## Ga$_{4}$Al$_{3}$P$_{7}$ (#119), O$_{\mathrm{P}}$ center (site 3 of 4), x_O = 7.14%
DFT-HSE06 results
remark: doubtful: the cells may differ in a second way, such as a distortion that only some of them made, so their differences needn't come from the stated change
calculated widest gap near the Fermi level: 1.124 eV

## Li2PdTeO6 (R3), Br substituting for Te, 1 in 4
DFT-HSE06 results
remark: doubtful
calculated widest gap near the Fermi level: 1.659 eV

## tantalum tetrachloride (TaCl$_{4}$) (#12), Sb$_{\mathrm{Ta}}$ center, substituted fraction x = 1/12
rVV10 results
calculated widest gap near the Fermi level: 0.782 eV
calculated gap between filled and empty levels: 0.782 eV

## Cd$_{2}$ZnSe$_{3}$ (#44), Ga$_{\mathrm{Cd}}$ center, substituted fraction x = 1/10
PBEsol+D3 results
calculated widest gap near the Fermi level: 0.610 eV
calculated gap between filled and empty levels: 0.000 eV
experiment: undoped Cd2ZnSe3 (alloy, P63mc): band gap = 1.99 eV (295 K, photoluminescence)

## Mg$_{6}$NiO$_{8}$ (#225), neutral Mg$_{\mathrm{i}}$ center, 30-atom host supercell
DFT (LDA) results
calculated widest gap near the Fermi level: 1.778 eV
calculated gap between filled and empty levels: 0.099 eV

## beta-NaFeO2-type magnesium silicon nitride, Hf$_{\mathrm{Mg}}$ center, substituted fraction x = 1/8
r²SCAN+rVV10 results
calculated widest gap near the Fermi level: 3.426 eV
calculated gap between filled and empty levels: 0.325 eV
experiment: undoped MgSiN2 (wurtzite-type superstructure, orthorhombic, Pna21): band gap = 5.6 eV (powder, X-ray absorption and emission spectroscopy)

## indium disilicate (In$_{2}$Si$_{2}$O$_{7}$) (#12), W$_{\mathrm{In}}$ center, substituted fraction x = 1/6
DFT (LDA) results
calculated widest gap near the Fermi level: 2.834 eV
calculated gap between filled and empty levels: 0.000 eV

## H$_{4}$CoO$_{2}$Br$_{2}$ (#12), Se$_{\mathrm{Br}}$ center, substituted fraction x = 1/6
DFT-HSE06 results
remark: doubtful
calculated widest gap near the Fermi level: 1.583 eV

## MgSnO$_{2}$ (#42)
SCAN0 results
calculated widest gap near the Fermi level: 4.550 eV
calculated gap between filled and empty levels: 4.550 eV

## nickel tantalate (NiTa$_{2}$O$_{6}$) (#136), Cu$_{\mathrm{Ni}}$ center, substituted fraction x = 1/4
DFT-HSE06 results
remark: doubtful: the moment doesn't fit the electron count, so bands are partly filled on this k-mesh
calculated widest gap near the Fermi level: 2.519 eV
calculated gap between filled and empty levels: 0.000 eV
net spin moment of the cell: 6 μB
largest spin moment on one atom: 1.756 μB

## Ti2Ni2GeSi (R3m), Au substituting for Ni (next to 1 Ge, 3 Si and 4 Ti), 1 in 8
DFT-HSE06 results
calculated widest gap near the Fermi level: 0.622 eV
calculated gap between filled and empty levels: 0.000 eV

## chalcopyrite copper gallium disulfide, Au$_{\mathrm{Ga}}$ center, x_Au = 25%
DFT-r2SCAN results
calculated widest gap near the Fermi level: 0.934 eV
calculated gap between filled and empty levels: 0.000 eV
experiment: undoped CuGaS2 (chalcopyrite, I-42d): band gap = 2.43 eV

## BaInCrF6 (P3m1), neutral Cr vacancy, 54-atom cell
DFT-HSE06 results
remark: doubtful: the run may have ended in a false, metastable or unconverged electronic or spin state
calculated widest gap near the Fermi level: 1.540 eV
calculated gap between filled and empty levels: 1.540 eV
net spin moment of the cell: 16 μB

## In3AlN4 (Amm2)
DD-RSH-CAM results
calculated widest gap near the Fermi level: 1.274 eV
calculated gap between filled and empty levels: 1.274 eV

## Au$_{4}$Hf$_{2}$ZrSn$_{4}$ (#42)
r²SCAN+D3(BJ) results
calculated widest gap near the Fermi level: 0.546 eV
calculated gap between filled and empty levels: 0.546 eV

## CuZn$_{2}$WO$_{6}$ (#1)
AM05 results
remark: doubtful
calculated widest gap near the Fermi level: 1.108 eV